First-principles data

DFT-r2SCAN gives Ni₂₀Zn₃B₆ in Fm3̄m a volume of 10 A^3/atom. Experiment gives Ni20Zn3B6 (Fm-3m) a volume of 10.14 Å³/atom (diffraction).

DFT-HSE06 predicts that rock-salt manganese monoxide (temperature: 300) has a fractional four-phonon scattering rate Γ_4/Γ_tot of heat-carrying phonons at 300 K from the HSE06 Boltzmann transport equation (BTE) of 20.2 % and a cutoff MFP giving half of the total lattice thermal conductivity at 300 K by the BTE with the HSE06 hybrid functional of 52.3 nm.

r2SCAN+rVV10 predicts that RbPb₂Sn₂ in I4/mmm has a bulk modulus B of 32 GPa.

anisotropic Eliashberg theory in r2SCAN gives HfP in Fm-3m an anisotropic Migdal–Eliashberg critical temperature T_c calculated with r²SCAN of 5.4 K.

DFT-r2SCAN predicts that the (112̄2) facet of Zr₅Al₃N in P6₃/mcm has a work function φ of 3.6 eV.

DFT-HSE06 predicts that cubic magnesium germanide has a HSE06 lattice thermal conductivity in the a direction at 300 K from the phonon BTE of 9.49 W/(m K), a phononic thermal conductivity κ_ph parallel to the crystallographic b axis at 300 K from the BTE at the HSE06 level of 9.49 W/(m K), a component of the lattice thermal conductivity tensor along c at 300 K (DFT-HSE06, BTE) of 9.49 W/(m K), a cutoff MFP giving half of the total lattice thermal conductivity at 300 K by the BTE with the HSE06 hybrid functional of 14.4 nm, a mean lattice contribution to the thermal conductivity at 300 K with all elements monoisotopic (Boltzmann equation, HSE06) of 10.08 W/(m K) and a fractional four-phonon scattering rate Γ_4/Γ_tot of heat-carrying phonons at 300 K from the HSE06 Boltzmann transport equation (BTE) of 7.4 %. In experiments on it, the thermal conductivity is 6.6 W/(m K) (300 K).

DFT-PBEsol gives In₃Se₂S₂ in C2/m an electron-phonon-coupling-weighted log-average phonon energy of 13.7 meV, a clean-limit London penetration depth of 68 nm, a ξ_clean of 1203 nm and a λ⟨ω²⟩ of 130 meV².

r2SCAN+rVV10 gives Ba₃TaAs₃O in Pnma a bulk modulus B of 42 GPa.

DFT-r2SCAN predicts that the (201̄) facet of Zr₈C₃N₄ in C2/m has a surface energy σ of 1.7 J/m^2.

DFT-HSE06 predicts that Ca₅Al₂Sb₆ in Pbam (temperature: 300) has a lattice contribution to the thermal conductivity at 300 K, maximum over all directions (Boltzmann transport, HSE06) of 2.43 W/(m K), a mean lattice contribution to the thermal conductivity at 300 K with all elements monoisotopic (Boltzmann equation, HSE06) of 1.58 W/(m K), a fractional four-phonon scattering rate Γ_4/Γ_tot of heat-carrying phonons at 300 K from the HSE06 Boltzmann transport equation (BTE) of 7.7 %, a cutoff MFP giving half of the total lattice thermal conductivity at 300 K by the BTE with the HSE06 hybrid functional of 15.3 nm, a HSE06 lattice thermal conductivity in the a direction at 300 K from the phonon BTE of 1.17 W/(m K) and a phononic thermal conductivity κ_ph parallel to the crystallographic b axis at 300 K from the BTE at the HSE06 level of 1.10 W/(m K). Experimentally, it has a thermal conductivity of 1.5 W/(m K) (polycrystal, 305 K, less the electrons' part).

DFT-r2SCAN gives MgHg2CdS4 in I-42m a largest principal value of the r2SCAN BTE lattice thermal conductivity tensor at 300 K of 1.25 W/(m K).

r2SCAN, of the electrons alone, at long wavelengths predicts that Mg₂GaSbO₆ in R3 has a refractive index anisotropy (Δn) of 0.004 and a n of 1.916.

DFT-r2SCAN predicts that CsGdS₄ in P4/nbm has a mass density of 4.43 g/cc, an energy relative to the most stable decomposition products of 10 meV/atom and a crystal binding energy relative to isolated atoms of 4.17 eV per atom.

DFT-r2SCAN gives Na₃InS₃ in C2/c a bulk modulus B of 28 GPa.

DFT-HSE06 predicts that Bi₂MoO₆ in Aea2 has a volume of 14 A^3/atom. In experiments on Bi2MoO6 (Pca21), the volume is 13.59 Å³/atom (diffraction).

r2SCAN, from the optical spectrum predicts that Ti₃MoAl₂ in P3̄m1 has a conduction-electron plasma energy of 1.71 eV.

vdW-DF-cx gives Na₃HgF₆ in R3 a mass density of 4.25 g/cc, an energy relative to the most stable decomposition products of 30 meV/atom and a total density of states (TDOS) at E_F of 0.91 per eV per atom.

r2SCAN+rVV10 predicts that Ba₂InPb in Amm2 has an energy width of the hyperbolic regime of 0.13 eV, a C* (CIE L*C*h) of 1, a L* of 74.1, an a* (+ red, − green) of -1, a CIELAB yellow-blue coordinate b* of -1 and a minimum principal-axis plasma energy ħω_p,min of 0.67 eV.

r2SCAN+rVV10 predicts that Pr₄AsSe₃ in I4/mmm has an optical transmission window width above the lowest-energy plasmon of 0.05 eV, an energy width of the hyperbolic regime of 0.00 eV, a C* (CIE L*C*h) of 31, a L* of 41, an a* (+ red, − green) of 29 and a CIELAB yellow-blue coordinate b* of -12.

DFT-r2SCAN gives SrZnGa in Imm2 an rms Fermi velocity of 5.12 10⁵ m/s, an ω_p,a of 3.76 eV, a b-axis plasma frequency of 3.02 eV and a plasma frequency for light polarized along c of 3.38 eV.

DFT-r2SCAN predicts that Te2O5 in P21 has a mass density of 5.58 g/cc, an energy relative to the most stable decomposition products of -7 meV/atom and a crystal binding energy relative to isolated atoms of 3.68 eV per atom. As measured, it has a density of 5.69 g/cm³.

DFT-r2SCAN predicts that HfTa₃Ga₂ in Fmm2 has a bulk modulus B of 183 GPa.

DFT-r2SCAN predicts that the (111) facet of SrSn₄ in Cmcm has a work function φ of 3.8 eV.

strained cells' levels (r2SCAN, without spin-orbit coupling) gives RbIn₅S₈ in C2/m a conduction-band deformation potential of 4.1 eV.

r2SCAN with independent particles and HSE06's gap, at long wavelengths predicts that ScGaN₂ in Pna2₁ has a long-wavelength birefringence in the independent-particle approximation of 0.011 and a zero-frequency IPA refractive index n(0) of 2.33.

DFT-r2SCAN predicts that MnAuSe₄ in P2/m (remark: the magnetic order is undecided) has a net magnetization of 0.7 μB per atom.

AMSET without the carriers' screening of phonons (r2SCAN's bands fitted to HSE06's, with spin-orbit coupling) predicts that ZnInAsSe in R3m has a polar optical phonon (POP) fraction of intrinsic hole scattering at 600 K of 92 %, a p-type power factor anisotropy at 600 K (AMSET, best-axis peak over worst-axis value at the same doping) of 7.3, a doping-optimised p-type AMSET power factor along the most favourable axis at 600 K of 16.0 μW/(cm K²), an AMSET electrical conductivity at 600 K for a hole concentration of 10¹⁹ cm⁻³ of 59 S/cm and a μ_h (p = 10¹⁹ cm⁻³, 600 K, AMSET) of 37 cm²/(V s).

DFT-r2SCAN predicts that Mg₃Ag₆Ga in P2₁/m has a shear modulus G of 19 GPa and a Young modulus of 53 GPa.

DFT-r2SCAN gives TaO in Pm-3m (wavelength: 633, thickness: 10) a minimum principal-axis plasma energy ħω_p,min of 5.37 eV, a middle principal plasma frequency normalised by the highest of 1, a reflectivity at 633 nm of 51 %, a localised surface plasmon Q factor (−ε_1/ε_2) for 633 nm light of 0.00, a L* of 75 and an a* (+ red, − green) of 6.

r2SCAN+rVV10 gives Cs₂PdBi₂ in Cmcm a calculated band gap of 0.8 eV.

PBE0 gives rock-salt CaTe in Fm-3m a net magnetization of 0.0 μB per atom.

r2SCAN+U predicts that FeV₂O₆ in C2/m has a calculated Kane energy at the minimum direct band gap of 0.00 eV, a calculated energy of the absorption threshold above the fundamental gap of 0.30 eV, a birefringence Δn at 589 nm of 0.438 and a refractive index n (λ = 589 nm) of 2.71.